First-principles data

CuPt(110) slab (space group No. 123), 3.9 Å film; PBEsol; density of states N(E) averaged over approximately EF ± 0.2 eV: 1.143 states/eV per atom
In4Ga4Al4Sb11As (space group P3m1); PBEsol; a: 8.824 Å; c: 10.78 Å
Mg2Zn2SiGeO8 (space group Imm2); rigid-ion Morse (force field); incompressibility: 180 GPa
NiCu (space group No. 187); PBE; a: 2.509 Å; c: 4.168 Å
Ta3VO10 (space group No. 6), N_O defect (site 6 of 10), 5% N; PBE; theoretical energy gap between occupied and unoccupied states: 0.035 eV
2H-WTe2 (space group No. 194), free-standing 2D crystal, 1 layer; r²SCAN+rVV10; electron affinity (EA): 3.7 eV
chalcopyrite CuGaSe2(110) slab (space group No. 122), 5.9 Å film; PBEsol; VBM depth below vacuum: 5.3 eV
CsCl-type CsAu(110) slab, 15.5 Å film; HSE06@PBE; theoretical Eg: 1.5 eV [measured: bulk CsAu (Pm-3m): band gap = 2.5 eV]
Ta2WN3, film, in (10-10) orientation,, about 9 Å thick (on the ordered crystal's own axes), with As for the outermost N; PBEsol; mean nearest-neighbor separation: 2.152 Å; height difference Δz between the highest and lowest atoms: 9.783 Å; nearest-neighbor distance between a substituted site and the rest of the film: 2.636 Å
TiTaGe2Si2 (space group C2); SCAN; density of states N(E) averaged over approximately EF ± 0.4 eV: 0.309 states/eV per atom
Cs2TiBrICl4 (space group No. 107); LDA; volume per atom: 29 A^3/atom
AuGa, film, in (001) orientation,, about 9 Å thick, with Zn for the outermost Ga; PBEsol (remark: doubtful); density of states N(E) averaged over approximately EF ± 0.2 eV: 0.304 states/eV per atom
Hf2GeSiO8 (space group No. 44); PBEsol; volume per atom: 11 A^3/atom
orthorhombic perovskite CdSnO3(001) slab, 11.0 Å film; PBEsol; mean nearest-neighbor separation: 2.089 Å; slab thickness d between the centres of the outermost atoms: 9.982 Å; minimum atomic pair distance r_min: 1.983 Å
Te-I; LDA (remark: doubtful: the gap is so narrow that the bands may be crossed or inverted); theoretical Eg (direct): 0.040 eV [measured: band gap = 0.34 eV (300 K)]
NaCl, neutral Cu_i defect, 32-atom cell; r2SCAN; theoretical largest spacing between adjacent energy levels near the Fermi level: 3.343 eV; theoretical energy gap between occupied and unoccupied states: 0.000 eV [measured: undoped NaCl (Fm-3m): band gap = 8.9 eV]